Simulation summary

With rVV10, we obtain for In₂Sb₄N₃P₃ in #156 (at the lattice parameters of Ga₂Sb₄N₃P₃) a theoretical E_gap of 0.00 eV.
Calculations on the platinum lead germanide Pt₁₀PbGe in #47 (at the lattice parameters of Pt₁₀SnPb) with r²SCAN+rVV10 yield a theoretical E_gap of 0.00 eV.
Calculations on intermetallic Ni₃HgAl₂ in #123 (at the lattice parameters of Ni₃ZnAl₂) with DFT-HSE06 yield a theoretical E_gap of 0.00 eV.
Calculations on GeH₃BCl₅NSi in #11 (at 2 GPa) with r²SCAN+D3(BJ) yield a theoretical E_gap of 5.12 eV.
With DFT-HSE06, we obtain for zinc silicon phosphide (ZnSiP₂) in #39 (at the lattice parameters of ZnGeP₂) a theoretical E_gap of 0.96 eV. When ZnSiP2 (chalcopyrite, I-42d) is measured, the band gap is 2.1 eV (earlier experiments on single crystals).
With rev-vdW-DF2, we obtain for the tungsten titanium sulfide WTiS₄ in #8 a theoretical E_gap of 0.00 eV.
Calculations on Mg₃Mn₃Se₂Te₄ in #156 with DFT-HSE06 yield a theoretical E_gap of 1.59 eV.
Calculations on intermetallic MoPd₅ in #65 with DFT-HSE06 yield a theoretical E_gap of 0.00 eV.
Calculations on the gold tin bismuth antimonide Au₆Sn₂Bi₃Sb in #38 (ε_[001] = +0.8%, uniaxial) with HSE12 yield a theoretical E_gap of 0.00 eV.
Calculations on intermetallic HfFePd₆ in #123 ((001) biaxial strain, ε = -0.8%) with HSE12s yield a theoretical E_gap of 0.00 eV.
Calculations on WTi₂S₂Se₄ in #156 (at the lattice parameters of WMo₂S₂Se₄) with r²SCAN+D3(BJ) (remark: doubtful: the gap is so narrow that the bands may be crossed or inverted) yield a theoretical E_gap of 0.06 eV.
Calculations on magnesium bromide (MgBr₂) in #225 with DD-r²SCANH yield a theoretical E_gap of 3.97 eV. Experiment gives MgBr2 (P-3m1) a band gap of 8.2 eV.